Simulation summary

When AlN₂Sc (space group Amm2, #38) is calculated with HSE06, the calculated E_g (direct) is 1.779 eV.

When O₈SiSn₆ (space group F4̄3m, #216) ([110]–[001] shear strain: +1.12%) is calculated with LDA, the calculated E_g (direct) is 1.917 eV.

We ran GW (G0W0@PBE) on SSeZr (space group P2₁/m, #11) (biaxially strained by -0.75% in the (100) plane) and found that its calculated E_g (direct) is 1.418 eV.

We ran GW (G0W0@r²SCAN) on AsBaO₆V (space group P312, #149) and found that its calculated E_g (direct) is 3.194 eV.

When CsBrF2 (space group Pnnm) (at 6 GPa) is calculated with SCAN+rVV10, the calculated E_g (direct) is 3.790 eV.

We ran WC on AsBaBiO₆Sr (space group R3, #146) and found that its calculated E_g (direct) is 2.582 eV.

In experiments on MgTa2O6 (P42/mnm), the optical gap is 4.28 eV (at an unstated temperature, from the absorption edge in transmission, on a single crystal). We ran DD-RSH-CAM on MgTa2O6 (space group P42/mnm) (+1.6% uniaxial strain along [110]) and found that its calculated E_g (direct) is 5.499 eV.

Measurements on unstrained KSbS2 (C2/c) find a band gap of 1.67 eV (polycrystal, 300 K, database entry flagged as not calculated). We ran r²SCAN+D4 on KSbS2 (space group C2/c) (-0.75% uniaxial strain along [010]) and found that its calculated E_g (direct) is 1.883 eV.

When BiRbS₂ (space group R3m, #160) is calculated with PBEsol+D3(BJ), the calculated E_g (direct) is 1.573 eV.

In the lab, BN (hexagonal (layered), P63/mmc) shows a smallest direct gap of 6.42 eV (film, 300 K, photocurrent excitation spectroscopy). We ran HSE06 on hexagonal BN (6 GPa) and found that its calculated E_g (direct) is 5.744 eV.

When Ba2GaNbO6 (space group Fm-3m) is calculated with r2SCAN, the calculated E_g (direct) is 3.780 eV.

We ran r²SCANh on O₂Rb₂Zn (space group Ibam, #72) and found that its calculated E_g (direct) is 3.451 eV.

When Cd₃S₂Se (space group Pmn2₁, #31) is calculated with HSE06, the calculated E_g (direct) is 1.745 eV.

Experimentally, unstrained Cu2S3Si (Cc) has a band gap of 2.56 eV (powder). When Cu₂S₃Si (space group Cmc2₁, #36) (under uniaxial strain of -2% in the [100] direction) is calculated with HSE06, the calculated E_g (direct) is 2.665 eV, the ΔE vs. the undeformed cell is 2.171 meV atom⁻¹ and the uniaxial normal stress (compression negative) is -1.954 GPa.

Experimentally, SZn (sphalerite, F-43m) has a band gap of 3.8 eV (p-type). We ran PBEsol on 18R-SZn and found that its calculated E_g (direct) is 2.108 eV.

When dreyerite (BiO₄V) (under uniaxial strain of +1.5% in the [001] direction) is calculated with LDA+U, the calculated E_g (direct) is 2.771 eV.